Simulation summary

With DFT (PBEsol), we obtain for the KTiSe2(11-20) surface in R3m, rhombohedral (7.5 Å thick film) (remark: doubtful) a WF of 2.31 eV. With AM05, we obtain for the (010) surface of Mn2PAs in Pmc21 (11.8 Å film) a WF of 3.37 eV. Calculations on the Zr2Ni(101) surface in I4/mcm, tetragonal (8.0 Å thick film) with DFT (PBE) yield a WF of 3.51 eV. Calculations on the (10-10) face of sudburyite (PdSb) (7.0 Å thick film) with DFT-LDA yield a WF of 4.87 eV. With DFT-LDA, we obtain for the (001) surface of HfTi4N5 in Immm (7.6 Å film) a WF of 3.40 eV. With PBEsol+SOC, we obtain for the t-Te(0001) surface (17.9 Å thick film) a WF of 5.06 eV. In the lab, Te (P3121) shows a work function of 4.95 eV. With DFT (PBE), we obtain for a substitutional lithium impurity in a sheet of C (3.12% Li-doped) (remark: doubtful) a WF of 3.35 eV. With DFT (PBE), we obtain for an aluminum dopant on a germanium site in a sheet of GeSe (biaxially strained in plane by +0.75%, doped at 1 in 16) a WF of 4.59 eV. Calculations on the B1 NbC(001) surface (17.9 Å thick film) with r2SCAN meta-GGA yield a WF of 3.65 eV. In experiments on NbC (Fm-3m), the work function is 3.8 eV. Calculations on the ordered W0.5Mo0.5N(11-20) surface in P3m1, trigonal (7.3 Å thick film) with DFT (PBE) yield a WF of 4.13 eV. Calculations on a nanosheet of HfSeTe in P3m1, trigonal (3 ML) with DFT-LDA (remark: doubtful) yield a WF of 5.13 eV. With r²SCAN+rVV10, we obtain for the oP10-FeB4(010) surface (10.5 Å thick film) (remark: doubtful) a WF of 5.89 eV.